Simulation summary

| crystal | symmetry | case | functional | remark | result | experiment |
|---|---|---|---|---|---|---|
| chalcopyrite cadmium germanium diarsenide | - | - | GGA-PBEsol | - | min. optical phonon freq. at Γ (imag. as negative) 42.45 1/cm | - |
| MgZnSn2O6 | R3 | +1.5% biaxial strain in the (0001) plane, other dimensions held | rigid-ion Morse (force field) | - | ΔE vs. the undeformed cell 6.165 meV/atom; average in-plane stress (σ_xx + σ_yy)/2 (tensile > 0) 5.609 GPa | - |
| Fe3Ni3AlSb | #38 | - | r²SCAN | - | net magnetic moment μ 1.02 Bohr magnetons per atom | - |
| In2Ga2S3Se | #156 | +0.5% biaxial strain in the (0001) plane | PBE+D3(BJ) | - | atomic volume 24.7 Å^3/atom | - |
| RuNi3Ge2Si2 | #6 | -1% biaxial strain in the (001) plane | GGA-PBEsol | - | atomic volume 12.7 Å^3/atom | - |
| SrTiNi2Sb2 | R3m | - | vdW-DF-cx | - | atomic volume 21.0 Å^3/atom | - |
| Ba2TiCrO6 | P4/mmm | - | SevenNet-l3i5 (machine-learned potential) | - | elastic stiffness constant C44 97.10 GPa; Hill-averaged Poisson ratio 0.273; polycrystalline longitudinal sound velocity 6.590 km/s; transverse acoustic velocity v_T in polycrystalline form 3.681 km/s; Debye characteristic temperature from elastic data 518.1 K | - |
| Ta5MoC3N3 | #156 | +2% uniaxial strain along [11-20] | revPBE | - | electronic density of states near the Fermi level (within about 0.4 eV) 0.362 states/eV per atom | - |
| FePtNi2 | #25 | - | SevenNet-0 (machine-learned potential) | - | bulk modulus 149 GPa | - |
| WTiCN | #10 | - | r²SCAN | - | formation energy per atom -0.76 eV/atom | - |
| OsSi | Pm-3m | - | PBE+SOC | - | computed electronic band gap 0.00 eV | OsSi (cubic, P213): band gap = 0.34 eV |
| In2GaAlSb4 | Pm | +1.6% biaxial strain in the (100) plane | GGA-PBEsol | - | atomic volume 32.1 Å^3/atom | - |
| FeCo6Pt7 | #123 | - | EAM (force field) | - | atomic volume 12.9 Å^3/atom | - |
| Cs2Li3CrO4 | Ibam | - | PBE+U | - | formation energy per atom -1.91 eV/atom | - |
| MoSeTe | #187 | +2.25% uniaxial strain along [1-100] | MACE-MPA-0+D3(BJ) (machine-learned potential) | - | ΔE vs. the undeformed cell 4.181 meV/atom; uniaxial stress σ (positive in tension) 2.666 GPa | - |
| TaWCo6 | #123 | on the lattice of TaWRu6 | TPSS | - | net magnetic moment μ 0.34 Bohr magnetons per atom | - |
| ZrTi3Ge4Si4 | #5 | +1% uniaxial strain along [001] | r²SCAN | - | a-axis length 8.528 Å; unit-cell parameter b 4.980 Å; c-axis length 8.845 Å; theoretical density 5.638 g/cm^3; mean nearest-neighbour distance 2.596 Å; minimum first-shell coordination distance d_min of Ti 2.607 Å | - |
| CoCu | #194 | +0.5% biaxial strain in the (0001) plane | MACE-MPA-0 (machine-learned potential) | - | atomic volume 11.5 Å^3/atom | - |
| TaSbO5 | #107 | at 10 GPa | GGA-PBE | - | relative change in volume ΔV/V_0 -7.870 % | - |
| trigonal tellurium | #152 | - | PBE+D3+SOC | without LO-TO splitting | highest optical phonon frequency at Γ 129 1/cm | highest zone-centre phonon = 142 cm⁻¹ (Raman) |
| InGaNSb | #26 | +2% uniaxial strain along [001] | GGA-PBEsol | - | atomic volume 21.2 Å^3/atom | - |
| MgCdZn2S4 | #6 | - | GGA-PBEsol | - | theoretical density 3.845 g/cm^3; mean nearest-neighbour distance 2.361 Å; a-axis length 6.368 Å; unit-cell parameter b 3.908 Å; c-axis length 6.866 Å; lattice angle β of the conventional cell 90.17 ° | - |
| InGaPAs | #115 | +0.75% biaxial strain in the (001) plane | GGA-PBEsol | - | min. optical phonon freq. at Γ (imag. as negative) 48.45 1/cm | - |
| Ta3Nb4P7 | C2/m | - | GGA-PBEsol | - | formation energy per atom -0.67 eV/atom | - |